Simulation summary

compound & space group & system & measured & theory & remark & result \\
\hline
C$_{2}$Hf$_{3}$Zr$_{2}$ & P2$_{1}$/m & - & - & r²SCAN & - & transport spin polarization (negative if minority spins dominate) 0.00 %; ω$_{p}$,min over all directions 1.22 eV; largest plasma energy ħω_p along any direction 3.07 eV; product of bulk resistivity and electron mean free path 28.4 10⁻¹⁶ Ω m²; resistivity–mean free path product along the most favorable axis 18.2 10⁻¹⁶ Ω m²; highest ρλ among the transport axes 89.8 10⁻¹⁶ Ω m² \\
DyErNi$_{3}$OP$_{3}$ & P4/nmm & - & - & r²SCAN & - & shear modulus G 64 GPa; E-modulus 166 GPa \\
TlNbSe3 & P21/c & temperature: 300 & - & r2SCAN+rVV10 & - & lattice thermal conductivity κ$_{L}$ in the c direction at 300 K from the phonon BTE with the r2SCAN functional 0.41 W m-1 K-1 \\
Ca$_{2}$GeLaN & P4/mbm & - & - & r²SCAN & - & ΔE$_{f}$ -1.09 eV per atom \\
Ba$_{2}$CuO$_{3}$ & P4$_{2}$/mmc & - & - & r2SCAN+U & - & total magnetic moment per atom 0.00 μB per atom \\
PS2 & P-3m1 & - & - & r2SCAN+rVV10 & - & calculated density 2.91 g/cm^3; energy above the lowest-energy combination of other phases 178 meV/atom; cohesive energy (E$_{coh}$) 3.26 eV per atom; DOS at E$_{F}$ 0.35 per eV per atom \\
B2 RhY & - & - & - & r²SCAN & - & calculated density 7.98 g/cm^3; energy above the lowest-energy combination of other phases -81 meV/atom; cohesive energy (E$_{coh}$) 5.65 eV per atom; DOS at E$_{F}$ 0.43 per eV per atom \\
BeF$_{4}$MoO & P4/n & - & - & r2SCAN+U+rVV10 & - & computed electronic band gap 1.34 eV \\
Mg$_{13}$Se$_{14}$Zn & P3m1 & gap: G0W0, wavelength: 589, thickness: 500 & - & r2SCAN with independent particles and G0W0's gap, at long wavelengths & - & zero-frequency IPA refractive index n(0) 2.34; long-wavelength birefringence in the independent-particle approximation 0.044 \\
Sr2Mg2Cu3Zn12 & R-3m & (10-14) surface & - & r²SCAN & - & E$_{surf}$ 0.99 J m-2 \\
YbTe (ytterbium telluride) & P6$_{3}$/mmc & - & - & HSE & - & computed E$_{g}$ (direct) 1.79 eV \\
Fe$_{5}$O$_{6}$ & P$\bar{1}$ & - & - & r2SCAN+U with independent particles and r2SCAN+U's gap, where absorption reaches 1 per μm & by direct transitions alone, 0.15 eV above the indirect gap & optical absorption edge taken at α = 1 μm⁻¹ 1.51 eV \\
BLiLu$_{2}$O$_{5}$ & Pbam & - & - & HSE & - & computed E$_{g}$ (direct) 5.54 eV; calculated density 6.95 g/cm^3; energy above the lowest-energy combination of other phases 90 meV/atom \\
BiP & R3m & - & - & r2SCAN+rVV10 & - & total magnetic moment per atom 0.00 μB per atom \\
La$_{2}$O$_{3}$ (lanthanum oxide) & R$\bar{3}$c & - & La2O3 (Ia-3): volume 18.62 Å³/atom (diffraction) & HSE & - & cell volume per atom 17.6 Å³/atom \\
SrZnOTe & P63mc & - & - & r²SCAN & - & cell volume per atom 23.4 Å³/atom \\